| formula | space group | observed | theory | V/N [Å^3/atom] |
|---|---|---|---|---|
| B2 Fe5 P1 | I4/mcm | volume = 9.70 Å³/atom (diffraction) | r²SCAN | 9.7 |